Computed values

NbS<sub>2</sub>Cl<sub>2</sub> (C2/m) by PBE+D3(BJ) -> volume per atom 21 Å³ per atom; vs measured: volume 21.90 Å³/atom (diffraction)
Ga<sub>7</sub>P<sub>4</sub>As<sub>3</sub> (R3), (0001) plane strained biaxially by -0.5% by GFN1-xTB (tight binding) -> volume per atom 23 Å³ per atom
In5PAs4 (I-4) by PBE+D3(BJ) -> volume per atom 28 Å³ per atom
SnGeSi<sub>2</sub>O<sub>8</sub> (R3m) by rigid-ion Morse (force field) -> volume per atom 21 Å³ per atom
Y2Sc4InN7 (Cm), -2.25% uniaxial strain along [100] by PET-OMAD-S (machine-learned potential) -> volume per atom 12 Å³ per atom
palladium gold copper silicide Pd<sub>2</sub>Au<sub>3</sub>Cu<sub>2</sub>Si<sub>3</sub> (P2/m), uniaxial [010] strain of +1.6% by DFT-PBEsol -> volume per atom 15 Å³ per atom
potassium bismuth hafnium oxide KBiHf<sub>2</sub>O<sub>6</sub> (Amm2), (001) plane strained biaxially by +3% by PET-OMAD-S (machine-learned potential) -> volume per atom 14 Å³ per atom
SnGeO<sub>4</sub> (Cmmm) by DFT-PBEsol -> volume per atom 11 Å³ per atom
hafnium vanadium nitride Hf<sub>3</sub>V<sub>2</sub>N<sub>5</sub> (R-3m), (0001) plane strained biaxially by +3% by DFT-PBEsol -> volume per atom 11 Å³ per atom
magnesium cadmium zinc oxide Mg<sub>3</sub>Cd<sub>3</sub>Zn<sub>2</sub>O<sub>8</sub> (Pmm2) by MACE-MPA-0 (machine-learned potential) -> volume per atom 11 Å³ per atom
Pd4Se (P-421c), -0.5% biaxial strain in the (001) plane by PET-OMAD-S (machine-learned potential) -> volume per atom 15 Å³ per atom
Y2TiSiO7 (Cm) by MACE-MPA-0 (machine-learned potential) -> volume per atom 14 Å³ per atom
BaPI (Cc), (010) plane strained biaxially by +1.6% by PET-OMat-S (machine-learned potential) -> volume per atom 38 Å³ per atom
In (indium) (Im-3m), relaxed from I4/mmm by DFT-PBE (remark: doubtful) -> volume per atom 27 Å³ per atom; vs measured: In (I4/mmm): volume 26.14 Å³/atom (diffraction)
zirconium titanium nitride ZrTi<sub>7</sub>N<sub>4</sub> (Amm2), uniaxial [001] strain of -2% by RPBE -> volume per atom 13 Å³ per atom
antifluorite magnesium stannide by DFT-PBE -> volume per atom 26 Å³ per atom; vs measured: volume 25.80 Å³/atom (diffraction)
TiSiC<sub>2</sub> (R3m), (0001) plane strained biaxially by +1% by DFT-PBEsol -> volume per atom 12 Å³ per atom
Pb<sub>2</sub>SSe (Pmm2) by AM05 -> volume per atom 28 Å³ per atom
GeSiO4 (Cc) by rigid-ion Morse (force field) -> volume per atom 15 Å³ per atom
marcasite ruthenium diphosphide by PET-MAD-S 1.6 (machine-learned potential) -> volume per atom 15 Å³ per atom; vs measured: volume 14.42 Å³/atom (diffraction)
MnSO<sub>4</sub> (manganese sulfate) (F-43m), at 1.5 GPa by MACE-MPA-0 (machine-learned potential) -> volume per atom 22 Å³ per atom; vs measured: MnSO4 (Cmcm) at ambient pressure: volume 12.09 Å³/atom (diffraction)
CuSbSe2 (R3m) by PET-OMat-S (machine-learned potential) -> volume per atom 27 Å³ per atom
CdZn<sub>2</sub>S<sub>2</sub>Te (P3m1) by DFT-PBEsol -> volume per atom 24 Å³ per atom
TiW intermetallic (Cmmm) by PET-MAD-S 1.6 (machine-learned potential) -> volume per atom 16 Å³ per atom